Simulation summary

| Compound | Symmetry | Case | Theory | Remark | Calculated VBM–CBM gap [eV] | observed |
|---|---|---|---|---|---|---|
| SnGeSe4 | C2/m | sheet, 2 layers | PBE+D3(BJ) | doubtful: the gap is so narrow that the bands may be crossed or inverted | 0.14 | - |
| 2H-gallium monoarsenide | - | - | HSE03 | - | 1.26 | GaAs (cubic, F-43m): band gap 1.42 eV (direct) |
| Al2TeSe | R3m | sheet, 4 layers | PBE+D3(BJ) | - | 1.04 | - |
| spinel cadmium aluminum oxide | - | - | PBE+U | - | 2.68 | - |
| FeB-type TiSi | Pnma | (100) surface, 6.5 Å film | WC | - | 0.00 | bulk TiSi (Pnma): band gap 0 eV (metallic, no gap) |
| InGaSe2 | R3m | sheet, 2 layers | SCAN | - | 1.29 | - |
| NaCl-type baria | - | (110) surface plane, t_film = 7.9 Å | HSE06@PBE | - | 2.87 | bulk BaO (Fm-3m): band gap 4.2 eV (single crystal) |
| ordered TiSi0.5Ge0.5 | Pmn2_1 | (100) surface plane, t_film = 9.2 Å | rSCAN | - | 0.00 | - |
| VAl | P4/mmm | (110) surface, 15.1 Å film | DFT-PBE | - | 0.00 | - |
| C3Si | R3m | (11-20) surface, 8.5 Å film | PW91 | - | 0.00 | - |
| KC | Immm | (100) surface plane, t_film = 11.7 Å | DFT-PBEsol | - | 2.98 | - |
| rock-salt calcium monoselenide | - | - | DFT-r2SCAN | - | 2.43 | band gap 3.85 eV (NaCl type, single crystal, 2 K, indirect, X conduction band to Gamma valence band) |
| KCl | Pm-3m | - | DFT-r2SCAN | - | 6.25 | KCl (rock salt, Fm-3m): band gap 8.7 eV (mostly low-temperature values) |
| CuGaSSe | Cc | (010) surface plane, t_film = 7.7 Å | DFT-HSE06 | - | 2.42 | bulk CuGaSSe (I-42d): optical gap 1.92 eV (absorption) |
| BiSbSe2Te | R3m | freestanding sheet, thickness of 2 layers | TPSS | - | 0.62 | bulk BiSbSe2Te (alloy, R-3m): band gap 0.26 eV (5 K, onset of infrared transmittance) |
| SrSiN2 | P2_1/c | (010) surface plane, t_film = 7.3 Å | HSE06@PBE | - | 2.97 | bulk SrSiN2 (P21/c): optical gap 4.2 eV (roughly, at an unstated temperature) |
| ThPd2Si2 | I4/mmm | (100) surface plane, t_film = 4.2 Å | DFT (LDA) | - | 0.00 | - |
| ordered Na0.75Li0.25H | Pm-3m | - | GW (G₀W₀@PBE) | - | 5.71 | - |
| scheelite-type lead tungsten oxide | - | - | DFT (LDA) | - | 3.29 | optical gap 4.2 eV (room-temperature reflectance maximum) |
| ordered GaSb0.75As0.25 | P-43m | - | TPSS | - | 0.00 | GaSb0.75As0.25 (alloy, F-43m): band gap 0.68 eV (polycrystal, 300 K, optical) |
| AuGa | - | (001)-cut slab, roughly 13 angstroms thick | DFT-PBEsol | - | 0.00 | - |
| MgSiN2 (magnesium silicon nitride) | R3m | - | DFT-HSE06 | - | 2.72 | MgSiN2 (Pna21): band gap 5.6 eV (X-ray emission and absorption) |
| ordered Ga0.2Al0.8As | Imm2 | (010) surface plane, t_film = 10.1 Å | DFT-PBE | - | 0.76 | - |
| alpha-gallium(III) phosphate | P3_121 | - | DFT-PBE | - | 4.41 | band gap 7.1 eV |
| HfTiO4 | Pmma | (100) surface, 7.8 Å film | DFT-HSE06 | - | 3.94 | HfTiO4 (orthorhombic, Pbcn): optical gap 3.42 eV (nanostructure, nanocrystalline sputtered film, allowed indirect transition, optical transmission) |
| ordered HfSe1.5S0.5 | Cm | - | DFT-PBEsol | - | 0.24 | HfSe1.5S0.5 (alloy, P-3m1): band gap 1.35 eV (300 K, optical absorption edge) |
| CaCdS2O8 | Amm2 | (010) surface, 3.5 Å film | revPBE+D3 | - | 3.29 | - |
| Mo (molybdenum) | - | (001)-cut slab, approximately 8 Å thick, with Nb on the outermost Mo sites | MS2 | - | 0.00 | - |
| CrSiTe3 (chromium silicon tritelluride) | R-3 | freestanding sheet, number of layers: 1 | DFT-HSE06 | - | 1.00 | bulk CrSiTe3 (layered rhombohedral R-3): band gap 0.4 eV (single crystal, 300 K, UV-visible absorption) |
| GaBP2 | R3m | (11-20) surface plane, t_film = 7.0 Å | HSE06@PBE | - | 1.45 | - |
| Si2CO6 | C222 | - | HSE06@PBE | - | 7.94 | - |
| Ti4CrFe2Ni | R3m | (11-20) surface, 4.2 Å film | DFT-PBE | doubtful | 0.00 | - |